ScSiGeNbO8 in I-4m2 was studied in MACE-MPA-0+D3(BJ) (machine-learned potential), where its shear modulus (VRH average) equals 78.46 GPa, its polycrystalline Young's modulus (Hill) equals 208.9 GPa, its elastic stiffness constant C11 equals 350.0 GPa, its elastic stiffness constant C12 equals 95.37 GPa, its elastic stiffness constant C13 equals 141.3 GPa and its elastic stiffness constant C33 equals 415.6 GPa.
H4MgZnO4 in C2/m was studied in MACE-MPA-0+D3(BJ) (machine-learned potential), where its shear modulus (VRH average) equals 42.84 GPa, its polycrystalline Young's modulus (Hill) equals 107.0 GPa, its ω_max(Γ) of the simulation cell equals 3733 cm⁻¹, its mixing enthalpy with respect to P-3m1 H2ZnO2 and P-3m1 H2MgO2 equals 0.817 meV per atom and its isotropic Poisson ratio (VRH) equals 0.249.
YInP2 in R-3m was studied in PET-OMat-S (machine-learned potential), where its shear modulus (VRH average) equals 30.52 GPa, its polycrystalline Young's modulus (Hill) equals 80.88 GPa, its elastic stiffness constant C11 equals 138.7 GPa, its elastic stiffness constant C12 equals 53.99 GPa, its elastic stiffness constant C13 equals 47.35 GPa and its elastic stiffness constant C33 equals 121.4 GPa.
ZrTi2FeNi2 in P21/m was studied in MACE-MPA-0 (machine-learned potential) (remark: doubtful), where its shear modulus (VRH average) equals 37.56 GPa, its polycrystalline Young's modulus (Hill) equals 103.3 GPa, its isotropic Poisson ratio (VRH) equals 0.376, its longitudinal acoustic velocity (polycrystalline average) equals 5.250 km/s, its transverse sound velocity vt of the polycrystalline aggregate equals 2.341 km/s and its θD from elastic constants equals 322.2 K.
Within MACE-MPA-0 (machine-learned potential), MgCdZnO3 in P3m1 is found to have a shear modulus (VRH average) of 58.44 GPa, a polycrystalline Young's modulus (Hill) of 154.7 GPa, an elastic stiffness constant C11 of 227.4 GPa, an elastic stiffness constant C12 of 105.6 GPa, an elastic stiffness constant C13 of 96.80 GPa and an elastic stiffness constant C33 of 259.8 GPa.
InGaAlSb3 in P3m1 was studied in PBE (remark: doubtful), where its shear modulus (VRH average) equals 22.26 GPa, its polycrystalline Young's modulus (Hill) equals 56.91 GPa, its elastic stiffness constant C11 equals 73.88 GPa, its elastic stiffness constant C12 equals 32.22 GPa, its elastic stiffness constant C13 equals 21.84 GPa and its elastic stiffness constant C33 equals 85.46 GPa.
Cs2CoNiCl6 in P-3m1 was studied in PBE, where its shear modulus (VRH average) equals 7.08 GPa, its polycrystalline Young's modulus (Hill) equals 18.30 GPa, its ω_max(Γ) of the simulation cell equals 250.8 cm⁻¹, its largest single-site spin moment (m_max) equals 2.499 μB and its mixing enthalpy with respect to P63/mmc CsNiCl3 and P63/mmc CsCoCl3 equals -1.875 meV per atom.
Within PET-OMAD-S (machine-learned potential), Hf5Zr2N7 in R-3m is found to have a shear modulus (VRH average) of 150.7 GPa, a polycrystalline Young's modulus (Hill) of 378.2 GPa, an elastic stiffness constant C11 of 445.5 GPa, an elastic stiffness constant C12 of 139.9 GPa, an elastic stiffness constant C13 of 187.1 GPa and an elastic stiffness constant C33 of 395.2 GPa.
Al4PSbAs2 in I-4 was studied in GFN1-xTB (tight binding), where its shear modulus (VRH average) equals 27.61 GPa, its polycrystalline Young's modulus (Hill) equals 73.21 GPa, its ω_max(Γ) of the simulation cell equals 400.5 cm⁻¹, its isotropic Poisson ratio (VRH) equals 0.326, its estimated Vickers hardness (empirical correlation) equals 4.169 GPa and its longitudinal acoustic velocity (polycrystalline average) equals 5.292 km/s.
InGa5Al2P6Sb2 in Pm was studied in MACE-MPA-0+D3(BJ) (machine-learned potential), where its shear modulus (VRH average) equals 28.16 GPa, its polycrystalline Young's modulus (Hill) equals 74.71 GPa, its ω_max(Γ) of the simulation cell equals 425.1 cm⁻¹, its mixing enthalpy with respect to R3m In3AlP3Sb and R3m Ga3AlP3Sb equals 22.63 meV per atom, its isotropic Poisson ratio (VRH) equals 0.327 and its estimated Vickers hardness (empirical correlation) equals 4.252 GPa.
Cd4TeS3 in P-43m was studied in PBEsol, where its shear modulus (VRH average) equals 16.26 GPa, its polycrystalline Young's modulus (Hill) equals 44.44 GPa, its mixing enthalpy with respect to F-43m CdTe and F-43m CdS equals 30.13 meV per atom, its isotropic Poisson ratio (VRH) equals 0.366, its longitudinal acoustic velocity (polycrystalline average) equals 3.858 km/s and its transverse sound velocity vt of the polycrystalline aggregate equals 1.771 km/s.
Within PBE, Sc2SeTe2 in P-6m2 is found to have a shear modulus (VRH average) of 16.62 GPa, a polycrystalline Young's modulus (Hill) of 44.80 GPa, an elastic stiffness constant C11 of 74.92 GPa, an elastic stiffness constant C12 of 57.14 GPa, an elastic stiffness constant C13 of 12.08 GPa and an elastic stiffness constant C33 of 127.9 GPa.
Cs4SnGeI7Cl5 in P1 was studied in PET-OMAD-S (machine-learned potential), where its shear modulus (VRH average) equals 4.09 GPa, its polycrystalline Young's modulus (Hill) equals 10.61 GPa, its ω_max(Γ) of the simulation cell equals 274.7 cm⁻¹, its mixing enthalpy with respect to R-3m Cs4SnGeCl12 and R-3m Cs4SnGeI12 equals 22.13 meV per atom, its isotropic Poisson ratio (VRH) equals 0.298 and its longitudinal acoustic velocity (polycrystalline average) equals 1.808 km/s.
Ta3NbV2N6 in P321 was studied in PET-OMAD-S (machine-learned potential), where its shear modulus (VRH average) equals 166.7 GPa, its polycrystalline Young's modulus (Hill) equals 420.6 GPa, its elastic stiffness constant C11 equals 476.7 GPa, its elastic stiffness constant C12 equals 226.4 GPa, its elastic stiffness constant C13 equals 150.7 GPa and its elastic stiffness constant C33 equals 639.9 GPa.
Within PET-OMat-S (machine-learned potential), IrRh2Co9 in P-62m is found to have a shear modulus (VRH average) of 106.2 GPa, a polycrystalline Young's modulus (Hill) of 268.2 GPa, an ω_max(Γ) of the simulation cell of 277.6 cm⁻¹, a mixing enthalpy with respect to P-6m2 IrCo3 and P-6m2 RhCo3 of -3.870 meV per atom, an isotropic Poisson ratio (VRH) of 0.263 and a longitudinal acoustic velocity (polycrystalline average) of 5.535 km/s.
CoPtSi2 in Pmn21 was studied in MACE-MPA-0 (machine-learned potential), where its shear modulus (VRH average) equals 85.93 GPa, its polycrystalline Young's modulus (Hill) equals 224.3 GPa, its isotropic Poisson ratio (VRH) equals 0.305, its longitudinal acoustic velocity (polycrystalline average) equals 5.669 km/s, its transverse sound velocity vt of the polycrystalline aggregate equals 3.003 km/s and its θD from elastic constants equals 419.5 K.
Within MACE-MPA-0 (machine-learned potential), FeCo2Pt3 in P4/mmm is found to have a shear modulus (VRH average) of 103.3 GPa, a polycrystalline Young's modulus (Hill) of 268.9 GPa, an elastic stiffness constant C11 of 402.9 GPa, an elastic stiffness constant C12 of 110.8 GPa, an elastic stiffness constant C13 of 177.1 GPa and an elastic stiffness constant C33 of 295.7 GPa.
InAlO3 in R3c was studied in PBEsol, where its shear modulus (VRH average) equals 101.7 GPa, its polycrystalline Young's modulus (Hill) equals 257.6 GPa, its elastic stiffness constant C11 equals 376.3 GPa, its elastic stiffness constant C12 equals 157.2 GPa and its elastic stiffness constant C13 equals 95.97 GPa.
In the lab, GaN (F-43m) shows a C11 of 285 GPa (4.7 K, picosecond acoustics). In the lab, GaN (F-43m) shows a Young's modulus of 293 GPa (film, Berkovich nanoindentation), a C12 of 149 GPa (film, 515 nm, 295 K, surface Brillouin scattering) and a C44 of 157.7 GPa (film, 515 nm, 295 K, surface Brillouin scattering). In the lab, GaN (P63mc) shows a shear modulus of 123 GPa (isotropic average of measured elastic constants) and a Poisson's ratio of 0.183 (298 K). zincblende GaN was studied in PET-OMat-S (machine-learned potential), where its shear modulus (VRH average) equals 106.0 GPa, its polycrystalline Young's modulus (Hill) equals 262.0 GPa, its elastic stiffness constant C11 equals 252.9 GPa, its elastic stiffness constant C12 equals 121.8 GPa, its elastic stiffness constant C44 equals 146.2 GPa and its isotropic Poisson ratio (VRH) equals 0.236.
Within MACE-MPA-0 (machine-learned potential), RuCoSi2 in P4/mmm is found to have a shear modulus (VRH average) of 88.17 GPa, a polycrystalline Young's modulus (Hill) of 238.0 GPa, an elastic stiffness constant C11 of 392.5 GPa, an elastic stiffness constant C12 of 190.6 GPa, an elastic stiffness constant C13 of 195.4 GPa and an elastic stiffness constant C33 of 429.4 GPa.
Be2ZnCdSe3Te in Pmm2 was studied in SevenNet-l3i5 (machine-learned potential), where its shear modulus (VRH average) equals 23.50 GPa, its polycrystalline Young's modulus (Hill) equals 61.60 GPa, its ω_max(Γ) of the simulation cell equals 480.4 cm⁻¹, its mixing enthalpy with respect to Pmm2 Be2Cd2Se3Te and Pmm2 Be2Zn2Se3Te equals 8.930 meV per atom, its isotropic Poisson ratio (VRH) equals 0.311 and its longitudinal acoustic velocity (polycrystalline average) equals 4.132 km/s.
Within SevenNet-0 (machine-learned potential), BaGa3Sn2 in P-3m1 is found to have a shear modulus (VRH average) of 4.20 GPa, a polycrystalline Young's modulus (Hill) of 12.08 GPa, an ω_max(Γ) of the simulation cell of 108.6 cm⁻¹, a mixing enthalpy with respect to P6/mmm BaSn5 and P6/mmm BaGa5 of 24.58 meV per atom, an isotropic Poisson ratio (VRH) of 0.438 and a longitudinal acoustic velocity (polycrystalline average) of 2.515 km/s.
Ge2Sn3SiN8 in Pm was studied in PBE, where its shear modulus (VRH average) equals 49.05 GPa, its polycrystalline Young's modulus (Hill) equals 131.9 GPa, its isotropic Poisson ratio (VRH) equals 0.345 and its estimated Vickers hardness (empirical correlation) equals 7.406 GPa.
Within MACE-MPA-0 (machine-learned potential), cubic perovskite KBiO3 in Pm-3m is found to have a shear modulus (VRH average) of 51.00 GPa, a polycrystalline Young's modulus (Hill) of 125.5 GPa, an elastic stiffness constant C11 of 182.7 GPa, an elastic stiffness constant C12 of 24.82 GPa, an elastic stiffness constant C44 of 37.79 GPa and an isotropic Poisson ratio (VRH) of 0.230.